Simulation summary

When InGa2 [I4/mmm] (+1% uniaxial strain along [100]) is calculated with DFT-r2SCAN (remark: doubtful: the k-mesh, or the interpolation on it, may be too coarse), the mean transverse strain is -0.282 %. We ran DFT (LDA) on orthorhombic CoPtNi<sub>2</sub>Si<sub>4</sub> [Pmm2, #25] (remark: doubtful: the average over energy may be far from the value at the Fermi level itself, and can even change the other way) and found that its density of states within about 0.2 eV of the Fermi level is 0.234 states/eV per atom. We ran rev-vdW-DF2 on trigonal Mg<sub>2</sub>In<sub>2</sub>Se<sub>3</sub>Te<sub>2</sub> [P-3m1, #164] and found that its volume is 28.6 Å³ per atom. When BaNiS3 [P63/mmc] is calculated with PET-OMAD-S (machine-learned potential), the volume is 20.3 Å³ per atom. We ran HSE06+D3(BJ) on Al<sub>2</sub>Li<sub>2</sub>Se<sub>3</sub>Te [Pm, no. 6] (with the lattice vectors of In<sub>2</sub>Al<sub>2</sub>Se<sub>3</sub>Te) and found that its theoretical smallest direct gap is 1.861 eV. We ran DFT-PBEsol on tetragonal Sc<sub>4</sub>ZrFe<sub>5</sub> [P4/mmm, #123] (at 4 GPa) and found that its net moment is 0.21 μB per atom. When tetragonal Ti<sub>2</sub>Pd<sub>4</sub>Ni<sub>2</sub>B [I4/mmm, #139] is calculated with MACE-MPA-0 (machine-learned potential) (remark: doubtful: the cell is unstable against strain in DFT), the bulk modulus is 161 GPa. When cubic TaRhCoZn [F-43m, #216] is calculated with DFT-PBEsol, the density of states within about 0.2 eV of the Fermi level is 0.729 states/eV per atom, the mean Fermi velocity is 2.656 10⁵ m/s, the spin polarisation near the Fermi level is 21.21 %, the largest spin moment on one atom is 0.501 μB, the magnetocrystalline anisotropy (positive for an easy axis) is 0.000 meV/atom and the magnetocrystalline anisotropy per volume (positive for an easy axis) is 0.000 MJ/m³. When LuAlH6 [R-3m] is calculated with DFT-HSE06, the theoretical band gap is 2.95 eV. When rhombohedral Sc<sub>3</sub>IrO<sub>6</sub> [R-3, #148] (-1% biaxial strain in the (0001) plane) is calculated with DFT-HSE06, the theoretical smallest direct gap is 3.881 eV. We ran TM on monoclinic Fe<sub>3</sub>CoPt<sub>2</sub> [P2/m, #10] and found that its net moment is 1.83 μB per atom. We ran DFT-r2SCAN on CoPt2Ni3Si6 [P4mm] (-1% uniaxial strain along [110]) and found that its density of states within about 0.4 eV of the Fermi level is 0.250 states/eV per atom, its energy relative to the unstrained cell is 1.170 meV/atom and its uniaxial stress, positive in tension is -2.939 GPa. We ran DFT-HSE06 on BeZnSi2As4 [P1] and found that its volume is 20.2 Å³ per atom. Experimentally, Mn2AlB2 (Cmmm) has a volume of 9.35 Å³/atom (diffraction). We ran DFT (LDA) on Mn2AlB2 MAB phase [Cmmm] (spins parallel) (remark: doubtful) and found that its volume is 8.6 Å³ per atom. When rhombohedral ordered Mg<sub>0.4</sub>Cd<sub>0.6</sub>Se<sub>0.6</sub>Te<sub>0.4</sub> [R3m, #160] (-1.5% biaxial strain in the (10-10) plane) is calculated with DFT-PBEsol (remark: doubtful: the gap is so narrow that the bands may be inverted), the hole mass (harmonic mean over directions) is 0.228 m_e. We ran DFT-r2SCAN on tetragonal ZrIr<sub>2</sub>Pd [P4/mmm, #123] and found that its elastic constant C13 is 195.2 GPa, its elastic constant C33 is 373.6 GPa, its elastic constant C44 is 166.6 GPa, its Poisson's ratio (Hill average) is 0.275, its longitudinal speed of sound in a polycrystal is 5.296 km/s and its transverse speed of sound in a polycrystal is 2.951 km/s. We ran CHGNet 0.3.0 (machine-learned potential) on tetragonal TiGeSe [P4/nmm, #129] (-0.5% uniaxial strain along [100]) and found that its energy relative to the unstrained cell is 0.103 meV/atom and its uniaxial stress, positive in tension is -0.412 GPa. When orthorhombic Ag<sub>2</sub>ZrSSe<sub>2</sub> [Cmc2<sub>1</sub>, #36] is calculated with DFT-r2SCAN, the density is 5.390 g/cm³, the mean distance to the nearest neighbour is 2.505 Å, the lattice constant a is 11.97 Å, the lattice constant b is 7.218 Å, the lattice constant c is 7.086 Å and the mean distance from the Zr site to its 4 nearest neighbours is 2.492 Å. When trigonal Pb<sub>5</sub>SnSe<sub>6</sub> [P-3m1, #164] (+3% biaxial strain in the (11-20) plane) is calculated with SevenNet-0 (machine-learned potential), the energy relative to the unstrained cell is 10.68 meV/atom and the mean in-plane stress, positive in tension is 1.877 GPa. When tetragonal Pd<sub>2</sub>AuAl [P4/mmm, #123] is calculated with DFT-PBEsol (remark: without LO-TO splitting), the top optical phonon is 327 cm⁻¹. When monoclinic W<sub>4</sub>Ir<sub>3</sub>RhCo<sub>2</sub> [C2, #5] is calculated with DFT-PBEsol, the energy of formation is -0.12 eV per atom. When hexagonal SrAgAl [P-62m, #189] (on the lattice of SrAgIn) is calculated with PET-MAD-S 1.6 (machine-learned potential), the bulk modulus is 34 GPa. We ran rSCAN on cubic NbRuCo<sub>4</sub> [F-43m, #216] (+0.75% biaxial strain in the (111) plane) and found that its density of states within about 0.2 eV of the Fermi level is 0.787 states/eV per atom, its spin polarisation near the Fermi level is -36.55 % and its largest spin moment on one atom is 1.843 μB. When rhombohedral Sr<sub>2</sub>TiBiSe<sub>6</sub> [R-3, #148] is calculated with DFT-r2SCAN, the energy of formation is -1.26 eV per atom. We ran DFT-PBEsol on monoclinic Sr<sub>2</sub>CaGa<sub>2</sub>As<sub>4</sub> [C2/m, #12] (-3.6% biaxial strain in the (001) plane, other dimensions held) and found that its density of states within about 0.2 eV of the Fermi level is 0.082 states/eV per atom, its energy relative to the unstrained cell is 25.15 meV/atom and its mean in-plane stress, positive in tension is -4.825 GPa. When orthorhombic TiTaCu<sub>5</sub>Pt [Pmm2, #25] (-1.2% biaxial strain in the (001) plane) is calculated with WC, the theoretical band gap is 0.00 eV. We ran DFT-r2SCAN on tetragonal Ti<sub>2</sub>NbAl [P4/mmm, #123] and found that its elastic constant C13 is 92.39 GPa, its elastic constant C33 is 191.1 GPa, its elastic constant C44 is 73.86 GPa, its Poisson's ratio (Hill average) is 0.316, its longitudinal speed of sound in a polycrystal is 6.126 km/s and its transverse speed of sound in a polycrystal is 3.177 km/s. We ran r2SCAN+rVV10 on Fe2Rh3Pt2 [C2/m] (remark: not the ground state) and found that its net moment is 1.29 μB per atom. When hexagonal ordered BBr<sub>1.5</sub>I<sub>1.5</sub> [P-6, #174] (at 3 GPa) is calculated with HSE06+D3(BJ), the theoretical smallest direct gap is 3.246 eV. We ran DFT-HSE06 on Ba3Zn2Ge2 [Immm] and found that its shear modulus (Hill average) is 19.57 GPa, its Young's modulus (Hill average) is 48.83 GPa, its Poisson's ratio (Hill average) is 0.248, its longitudinal speed of sound in a polycrystal is 3.356 km/s, its transverse speed of sound in a polycrystal is 1.943 km/s and its elastic Debye temperature is 203.3 K. When trigonal mercury selenide (HgSe) [P3<sub>2</sub>21, #154] (+1.6% uniaxial strain along [1-100]) is calculated with DFT-PBEsol, the energy relative to the unstrained cell is 0.577 meV/atom and the uniaxial stress, positive in tension is 0.467 GPa. We ran DFT-HSE06 on rhombohedral CuGaSi<sub>2</sub>O<sub>6</sub> [R3, #146] (at 10 GPa) and found that its theoretical smallest direct gap is 3.137 eV.